Computed values

- CoPd2Ni2 (space group I4mm): PET-OMat-S (machine-learned potential) volume per atom 13 Å³/atom
- MoFe2B4, film, in (001) orientation,, ~12 Å thick, outermost Fe replaced by Os: DFT (PBE) magnetic moment 0.1 μB/atom
- Pt2Co3Ni3 (space group C2/m): DFT-LDA (remark: doubtful: it includes the strain energy of another functional's geometry) formation energy referenced to the Cmmm phases of PtNi3 and PtCo3 1.67 meV per atom
- Al4B2O (space group Cm): SCAN density of states N(E) averaged over approximately E_F ± 0.4 eV 0.061 states/eV per atom
- InAlSb2 (space group I-42d), (110)-oriented surface, 4.5 Å thick film: revPBE+D3(BJ) CBM depth below vacuum 3.4 eV
- Hg3O2Cl2 (space group P2_1/c), (001)-oriented surface, 6.4 Å thick film: DFT (PBE) (remark: doubtful: the cells may differ in a second way, such as a distortion that only some of them made, so their differences needn't come from the stated change) CBM depth below vacuum 4.5 eV
- Si3CGe2 (space group Cm), B substitutional on C (site 1 of 2), substituted fraction x = 1/6: GFN1-xTB (tight binding) density of states N(E) averaged over approximately E_F ± 0.4 eV 0.114 states/eV per atom
- MgCdSSe (space group R3m): revTPSS calculated max. energy gap near E_F 1.898 eV, calculated occupied-unoccupied gap 1.898 eV
- PdPtBr2Cl2, two-dimensional structure: HSE06 hybrid DFT ionisation energy 7.1 eV
- Ti4CN (space group F222): GFN1-xTB (tight binding) formation energy referenced to the I41/amd phases of Ti2N and Ti2C -12.39 meV per atom
- CsRbAl2As2O7 (space group Imm2): DFT (PBEsol) volume per atom 18 Å³/atom
- B2 iron monoaluminide, (110)-oriented surface, 6.1 Å thick film: DFT (PBE) density of states N(E) averaged over approximately E_F ± 0.2 eV 1.270 states/eV per atom, spin polarization near the Fermi level -70.36 %, largest on-site spin moment 1.917 μ_B
- W4S3Se5 (space group P3m1), neutral Se-on-W antisite (site 1 of 4), 36-atom cell: PBE+rVV10L (remark: doubtful) total spin moment per cell 0.125 μ_B, largest on-site spin moment 0.041 μ_B
- alpha-quartz silicon(IV) oxide, (0001)-oriented surface, 9.1 Å thick film: WC (remark: doubtful: it includes the strain energy of another functional's geometry) surface energy σ 2.3 J m⁻² [measured: SiO2 (quartz, P3121): mean surface energy = 0.78 J/m² (powder)]
- HfZrN2 (space group I4_1/amd), (001)-oriented surface, 6.8 Å thick film: PET-OMat-S (machine-learned potential) surface energy σ 1.1 J m⁻²
- Ta2W (space group P4/mmm), (110)-oriented surface, 9.2 Å thick film: DFT (PBE) calculated energy band gap 0.0 eV
- PtNiGeSi (space group P4mm), (110) surface, 4.8 Å film: DFT-LDA density of states N(E) averaged over approximately E_F ± 0.2 eV 0.279 states/eV per atom
- In4Ga2As2PSb3 (space group C2): DFT (PBEsol) volume per atom 29 Å³/atom
- NbW3Mo3 (space group R3m): DFT (PBEsol) density of states N(E) averaged over approximately E_F ± 0.4 eV 0.471 states/eV per atom
- HfGe2TiO8 (space group I-4): r²SCAN+D3(BJ)-ATM calculated energy band gap 3.0 eV
- Al3NPAs (space group Imm2), Sn substituting for Al (site 1 of 3), 1 in 15: TPSS calculated max. energy gap near E_F 0.250 eV, calculated occupied-unoccupied gap 0.000 eV
- Al3GaAs4 (space group P3m1): DFT (PBEsol) volume per atom 23 Å³/atom
- In5GaSe6 (space group Cm): HSE06@PBE calculated energy band gap 1.1 eV
- chalcopyrite CuGaS2 (space group I-42d), (110) surface, 5.6 Å film: DFT (PBEsol) surface energy σ 0.5 J m⁻²
- WMoS4 (space group P-6m2): PBE+D3(BJ) volume per atom 17 Å³/atom
- monoclinic ZrO2 (space group P21/c), (010) surface, 7.9 Å film: vdW-DF-cx calculated energy band gap 2.3 eV [measured: bulk ZrO2 (P21/c): band gap = 5.5 eV]
- spinel zinc aluminum sulfide: DFT (PBE) formation energy -1.0 eV per atom
- Pt3Au2Ag (space group Amm2): DFT (PBEsol) length of lattice vector a 4.762 Å, unit cell dimension b 2.772 Å, c-axis lattice parameter 14.43 Å, ρ_calc 18.95 g/cc, average nearest-neighbor distance 2.767 Å, mean Pt–neighbor distance (12 nearest neighbors) 2.822 Å
- hexagonal La2O3 (space group P-3m1), N substituting for O (6-fold site), 1 in 18: DFT (PBE) substitution energy 5.2 eV
- Sn2GeSeTe2 (space group P3m1), (11-20)-oriented surface, 6.4 Å thick film: HSE06@PBE calculated lowest direct bandgap 1.212 eV
- VTaC2, film, in (11-20) orientation,, approximately 9 Å thick, {110} in cubic notation, with molybdenum replacing the outermost vanadium: DFT (PBEsol) work function 4.4 eV
- zinc-blende CdS (space group F-43m): DFT (PBEsol) volume per atom 25 Å³/atom [measured: volume = 24.81 Å³/atom (diffraction)]